Computed values

| formula | symmetry | case | theory | result | measured |
|---|---|---|---|---|---|
| Ti4Pt3NiGe4 | R3m | - | r²SCAN | lattice parameter a 4.152 Å; lattice parameter c 40.72 Å; volumetric mass density 9.227 g cm⁻³; average nearest-neighbor distance ⟨dNN⟩ 2.511 Å | - |
| Ag1 O2 Pd1 | Pmmm, #47 | under biaxial strain of +1% in the (001) plane | r²SCAN | lattice parameter a 3.028 Å; b-axis lattice constant 3.389 Å; lattice parameter c 5.368 Å; volumetric mass density 7.426 g cm⁻³; average nearest-neighbor distance ⟨dNN⟩ 2.051 Å; minimum first-shell coordination distance d_min of Pd 2.011 Å | - |
| monoclinic InVO4 | C2/m | - | HSE | lattice parameter a 10.29 Å; b-axis lattice constant 9.427 Å; lattice parameter c 7.042 Å; volumetric mass density 4.616 g cm⁻³; average nearest-neighbor distance ⟨dNN⟩ 1.759 Å; conventional unit cell angle β 104.7 deg | a = 10.271, b = 9.403, c = 7.038 Å (powder X-ray diffraction, on the paper's own axes); InVO4 (phase not stated): density = 4.61 g/cm³ (crystalline phase) |
| B2 N1 P1 | P3m1, #156 | - | HSE | lattice parameter a 2.874 Å; lattice parameter c 4.843 Å; volumetric mass density 3.193 g cm⁻³; average nearest-neighbor distance ⟨dNN⟩ 1.687 Å; minimum first-shell coordination distance d_min of N 1.589 Å; longest N bond length in the first coordination shell 1.730 Å | - |
| Li2SrSe2 | P-3m1 | - | r²SCAN | lattice parameter a 4.329 Å; lattice parameter c 7.148 Å; volumetric mass density 3.713 g cm⁻³; average nearest-neighbor distance ⟨dNN⟩ 2.677 Å | - |
| Sc3CoPt2 | P4/mmm | - | GGA-PBEsol | lattice parameter a 3.209 Å; lattice parameter c 9.599 Å; volumetric mass density 9.811 g cm⁻³; average nearest-neighbor distance ⟨dNN⟩ 2.759 Å; mean bond length at the Pt site for 8-fold coordination 2.806 Å | - |
| Br1 Cd1 Cl2 K1 | P4/mmm, #123 | - | r²SCAN | lattice parameter a 5.185 Å; lattice parameter c 5.509 Å; volumetric mass density 3.390 g cm⁻³; average nearest-neighbor distance ⟨dNN⟩ 2.840 Å; mean bond length at the K site for 12-fold coordination 3.744 Å | - |
| delafossite AgInO2 | R-3m, #166 | under uniaxial strain of -1.2% in the [1-100] direction | HSE | lattice parameter a 3.269 Å; lattice parameter c 18.93 Å; volumetric mass density 7.184 g cm⁻³; average nearest-neighbor distance ⟨dNN⟩ 2.104 Å; minimum first-shell coordination distance d_min of In 2.167 Å; longest In bond length in the first coordination shell 2.182 Å | unstrained AgInO2 (3-layer polytype, R-3m): a = 3.277, c = 18.887 Å (powder XRD) |
| Y4CNS2 | P2/m | - | r²SCAN | lattice parameter a 6.354 Å; b-axis lattice constant 3.672 Å; lattice parameter c 6.629 Å; volumetric mass density 5.051 g cm⁻³; average nearest-neighbor distance ⟨dNN⟩ 2.568 Å; conventional unit cell angle β 108.7 deg | - |
| Sr2MgB2O6 | C2/m | - | GGA-PBEsol | lattice parameter a 9.013 Å; b-axis lattice constant 5.135 Å; lattice parameter c 6.072 Å; volumetric mass density 4.278 g cm⁻³; average nearest-neighbor distance ⟨dNN⟩ 1.660 Å; conventional unit cell angle β 118.8 deg | a = 9.046, b = 5.158, c = 6.103 Å (single crystal, 113 K, single-crystal X-ray diffraction, on the paper's own axes) |
| Mg1 Se2 | Pnnm, #58 | - | r²SCAN | lattice parameter a 5.245 Å; b-axis lattice constant 6.479 Å; lattice parameter c 4.083 Å; volumetric mass density 4.362 g cm⁻³; average nearest-neighbor distance ⟨dNN⟩ 2.486 Å | - |
| Br1 P1 Zn2 | I-42d, #122 | - | r²SCAN | lattice parameter a 5.708 Å; lattice parameter c 11.51 Å; volumetric mass density 4.281 g cm⁻³; average nearest-neighbor distance ⟨dNN⟩ 2.387 Å | - |